Calculated properties

With r²SCAN+U, we obtain for Mg14NiMnO16 in P4/mmm a bulk modulus K of 168 GPa.
With r2SCAN, we obtain for monoclinic K2IrBr2F4 in #12 a CBM effective mass of 50.00 m0.
Calculations on YNi2Zn in P63/mmc with r2SCAN yield a bare plasma frequency ωpl of 4.46 eV, a root mean square (RMS) electron velocity on the Fermi surface of 4.77 ×10⁵ m/s, a ρ·λ of 12.3 ×10⁻¹⁶ Ω m², a lowest plasma frequency ωp of 3.83 eV, a maximum plasma frequency of 4.75 eV and a best-axis ρλ of 11.3 ×10⁻¹⁶ Ω m².
Calculations on monoclinic Pd3Sb2Se2 in #12 with r2SCAN yield a formation energy per atom of -0.4 eV per atom.
With r2SCAN, we obtain for orthorhombic Sr2MgCu in #38 an unscreened Drude ħω_p of 3.89 eV, a smallest principal Drude plasma energy ħω_p of 3.14 eV, an energy of the lowest plasmon mode of 8.87 eV, a plasmonic FOM (−Re ε/Im ε) at 633 nm of 1.5, a total solar absorptance of an opaque surface of 27 % and a luminous transmittance of a 10 nm thick film of 53 %.
Calculations on La3RuTe in Pnma with r²SCAN+rVV10 (remark: metallic, and in good metals electrons carry most of the heat) yield a bulk/shear modulus ratio of 1.98, a longitudinal sound velocity vL of 3.15 km/s, a transverse wave speed cT of 1.73 km/s, an average acoustic velocity of 1.93 km/s, a ΘD of 185 K and a glass limit of κ_lat of 0.38 W/mK.
Calculations on monoclinic Hf2ZrNi4As4 in #6 with r2SCAN yield an occupation n_4s per As atom of 1.5, a mean energy of the filled arsenic 4s states measured from the Fermi level of -12.33 eV, an occupation n_4p per As atom of 3.8 and a mean energy of the filled arsenic 4p states measured from the Fermi level of -4.53 eV.
Calculations on B2 TaMo with r2SCAN yield a L* of 76, a CIELAB a* of 3, a b* of 2 and a C* (CIELAB color) of 3.
Calculations on monoclinic SmNi2B2 in #15 with r2SCAN yield a formation energy per atom of -0.6 eV per atom.
Calculations on tetragonal Ba2Au4Zn3Ga in #115 with r2SCAN (remark: metallic, and in good metals electrons carry most of the heat) yield a bulk/shear modulus ratio of 4.55, a longitudinal sound velocity vL of 2.97 km/s, a transverse wave speed cT of 1.22 km/s, an average acoustic velocity of 1.38 km/s, a ΘD of 146 K and a glass limit of κ_lat of 0.38 W/mK.
With r²SCAN+rVV10, we obtain for monoclinic Zn(H2SO4)2(HSO4)2 in #14 a bulk/shear modulus ratio of 1.60, a longitudinal sound velocity vL of 4.14 km/s, a transverse wave speed cT of 2.42 km/s, an average acoustic velocity of 2.68 km/s, a ΘD of 364 K and a glass limit of κ_lat of 1.0 W/mK.
Calculations on SrTi3(BO3)4 in C2 with r²SCAN+U shifted to the HSE06 gap yield a theoretical absorption edge offset above Eg of 0.00 eV, a direct absorption onset at α = 10 μm⁻¹ of 1.59 eV, an absorption coefficient at 589 nm from direct transitions of 0.00 per μm and a maximum theoretical PV efficiency for a 0.5-micrometer-thick absorber (direct absorption only) of 11.8 %.
Calculations on monoclinic CrN6H18I7 in #12 with r²SCAN+U+rVV10 yield an average QTAIM atomic volume of Cr of 8.4 Å^3, an average QTAIM atomic volume of N of 14.3 Å^3, an average QTAIM atomic volume of H of 3.7 Å^3 and an average QTAIM atomic volume of I of 47.8 Å^3.
Calculations on monoclinic Ca6Ag2S in #14 with r2SCAN yield a N(EF) of 0.70 per eV per atom.
Calculations on triclinic GeClF in #1 with r²SCAN+rVV10 yield a Ge–F nearest-neighbor distance of 1.83 angstrom and a Ge–Cl nearest-neighbor distance of 2.27 angstrom.
Calculations on orthorhombic Y6Co2Au in #71 with r2SCAN yield a spin contribution to the total magnetic moment with SOC of 0.39 μB per formula unit.
With r2SCAN, we obtain for tetragonal PtSi in #129 a Vzz(Si) of -3.09 ×10²¹ V/m² and a Si quadrupolar asymmetry parameter ηQ of 0.00.
With r²SCAN+rVV10, we obtain for triclinic C28H20N2 in #2 a cell volume per atom of 9 Å³ per atom.
Calculations on hexagonal Nb4InC2O in #187 with r2SCAN yield a R(450 nm) of 46 %, a R(550 nm) of 48 %, a R(633 nm) of 53 % and a R(650 nm) of 53 %.
Calculations on Cs3KCr2Br9 in P-3m1 with r²SCAN+U+rVV10 shifted to the HSE06 gap yield a refractive index perpendicular to the c axis at 589 nm of 1.93 and an index of refraction along c at a wavelength of 589 nm of 1.83.
With r2SCAN, we obtain for monoclinic AgGe13Si17P in #6 an occupation n_3p per Si atom of 2.7, a mean energy of the filled silicon 3p states measured from the Fermi level of -4.11 eV, an occupation n_3p per P atom of 3.8 and a mean energy of the filled phosphorus 3p states measured from the Fermi level of -3.56 eV.
With r2SCAN, we obtain for Ba3Ag3In2 in Cmcm a bare plasma frequency ωpl of 2.18 eV, a root mean square (RMS) electron velocity on the Fermi surface of 2.86 ×10⁵ m/s, a ρ·λ of 32.3 ×10⁻¹⁶ Ω m², a lowest plasma frequency ωp of 1.99 eV, a maximum plasma frequency of 2.36 eV and a best-axis ρλ of 26.2 ×10⁻¹⁶ Ω m².
Calculations on monoclinic CuTcO4Br in #12 with r²SCAN+U yield an occupation n_3d per Cu atom of 9.5, a normalized first moment of the occupied Cu 3d projected density of states about the VBM of -2.36 eV, an occupation n_4d per Tc atom of 4.2, a normalized first moment of the occupied Tc 4d projected density of states about the VBM of -5.90 eV, an occupation n_2p per O atom of 4.7 and a normalized first moment of the occupied O 2p projected density of states about the VBM of -3.70 eV.
With r2SCAN, we obtain for orthorhombic Cu2NiSn in #59 a cell volume per atom of 13 Å³ per atom. In experiments on Cu2NiSn (Fm-3m), the volume is 13.26 Å³/atom (diffraction).